First-principles data

compound & space group & case & functional & remark & result & experimental value \\
\hline
SrMg$_5$Sn$_2$O & Cm & - & r2SCAN meta-GGA & - & volume 21.5 Å³/atom & - \\
ordered IrRh$_2$Al$_{1.5}$Ga$_{1.5}$ & Pmmm & uniaxial strain ε = +0.8% along [100] & HSE06 hybrid DFT & doubtful: the average over energy may be far from the value at the Fermi level itself, and can even change the other way & density of states within about 0.4 eV of the Fermi level 0.234 states/eV per atom & - \\
RuCo4Al5 & P4/mmm & - & PET-OMat-S (machine-learned potential) & - & shear modulus (Hill average) 105.0 GPa; Young's modulus (Hill average) 263.2 GPa; elastic constant C11 269.5 GPa; elastic constant C12 130.2 GPa; elastic constant C13 126.7 GPa; elastic constant C33 296.4 GPa & - \\
B6P5Sb & Cm & - & DFT-LDA & doubtful: it includes the strain energy of another functional's geometry & formation energy -0.24 eV/atom & - \\
Rh3PtAl4 & Pmmm & - & LDA (VWN) & - & theoretical band gap 0.00 eV & - \\
NaAgIn$_2$Se$_4$ & Fmm2 & - & WC & doubtful: it includes the strain energy of another functional's geometry & energy relative to the I-4 order 12.57 meV/atom & - \\
Ba$_3$Lu$_2$O$_6$ & I4/mmm & - & MACE-MPA-0 (machine-learned potential) & - & elastic constant C44 32.71 GPa; Poisson's ratio (Hill average) 0.339 & - \\
Ag$_2$CdS$_2$ & P2$_1$/c & - & r2SCANh & - & theoretical band gap 1.18 eV & - \\
Zr$_3$Co$_3$Zn$_2$Hg & Amm2 & -3% isotropic strain within the (001) plane & SevenNet-l3i5 (machine-learned potential) & - & energy relative to the unstrained cell 10.12 meV/atom; mean in-plane stress, positive in tension -3.621 GPa & - \\
Ba$_2$CeSnO$_6$ & Fm$\bar{3}$m & - & PBEsol+SOC & - & hole mass (harmonic mean over directions) 1.496 m_e & - \\
Ba$_3$NiO$_4$ & R$\bar{3}$c & +0.5% isotropic strain within the (0001) plane & r2SCAN meta-GGA & - & largest spin moment on one atom 1.308 μB & - \\
scandium(III) telluride & Fmm2 & - & rev-vdW-DF2 & - & volume 30.0 Å³/atom & Sc2Te3 (Fddd): volume = 29.41 Å³/atom (298 K, diffraction) \\
MnAu$_2$Ag$_6$ & P$\bar{1}$ & - & HISS & - & theoretical band gap 0.00 eV & - \\
WHf$_2$Si$_2$C$_5$ & R3m & - & DFT (PBEsol) & - & volume 12.9 Å³/atom & - \\
WAg$_2$Ni$_2$ & C2/m & -2% isotropic strain within the (001) plane & r2SCAN meta-GGA & - & density of states within about 0.2 eV of the Fermi level 0.408 states/eV per atom & - \\
Ti2NbCo8Al & Fmmm & +1% biaxial strain in the (001) plane & r2SCAN meta-GGA & - & longest distance from Nb to its first shell of neighbours 2.749 Å; strain normal to the (001) plane -0.974 % & - \\
LiCrSe$_2$ & R$\bar{3}$m & - & OFR2 & - & theoretical band gap 0.92 eV & - \\
Sr$_2$Au$_3$Ag$_4$ & Fmmm & - & HSE06 hybrid DFT & - & volume 22.2 Å³/atom & - \\
Ta$_2$TiNb$_3$C$_6$ & P3m1 & - & HSE06 hybrid DFT & doubtful: it includes the strain energy of another functional's geometry & formation energy -0.15 eV/atom & - \\
HfTa$_2$Si$_2$ & P4/mbm & - & r2SCAN meta-GGA & - & theoretical band gap 0.00 eV & - \\
RaSrSTe & R3m & - & DFT (PBEsol) & - & formation energy -1.85 eV/atom & - \\
HfRh$_4$Ag$_2$Si & P4/mmm & - & HSE06 hybrid DFT & - & formation energy -0.52 eV/atom & - \\
Rh$_2$NiCuAl$_6$ & Amm2 & - & r2SCAN meta-GGA & doubtful & density of states within about 0.2 eV of the Fermi level 0.300 states/eV per atom & - \\
carbon diselenide & P4$_2$/mnm & - & HISS & - & mean electron effective mass 1.19 m_e & - \\
ordered Cs$_2$AuSb$_{0.5}$P$_{0.5}$ & Amm2 & - & r2SCAN meta-GGA & - & mean electron effective mass 0.47 m_e & - \\
ordered Ba$_{0.5}$Sr$_{0.5}$Cl$_2$ & P4/mmm & - & PET-MAD-S 1.6 (machine-learned potential) & - & lowest optical phonon at the zone centre (negative if imaginary) 72.97 cm⁻¹ & - \\
Pb$_4$CdS$_3$Se$_2$ & I4/mmm & - & DFT (PBEsol) & - & elastic constant C44 13.93 GPa; median energy of the optical transitions 2.660 eV; Poisson's ratio (Hill average) 0.282; longitudinal speed of sound in a polycrystal 3.404 km/s; transverse speed of sound in a polycrystal 1.875 km/s; elastic Debye temperature 210.3 K & - \\
C$_7$H$_4$NiO$_2$S$_7$ & C2/c & - & rVV10 & - & hole mass (harmonic mean over directions) 3.930 m_e & - \\
C3H7AsO2 & P-1 & - & rVV10 & - & volume 10.5 Å³/atom & - \\
Ir3Al3Si & R-3m & - & PBEsol+SOC & - & density of states within about 0.2 eV of the Fermi level 0.452 states/eV per atom & - \\
In$_2$STe$_2$ & Imm2 & - & DD-r2SCANH & - & theoretical band gap 2.03 eV & - \\
ordered In$_{0.25}$Ga$_{0.75}$P$_{0.25}$Sb$_{0.75}$ & Amm2 & +1.5% isotropic strain within the (100) plane & r2SCAN meta-GGA & - & longest distance from Sb to its first shell of neighbours 2.843 Å; strain normal to the (100) plane -0.761 % & - \\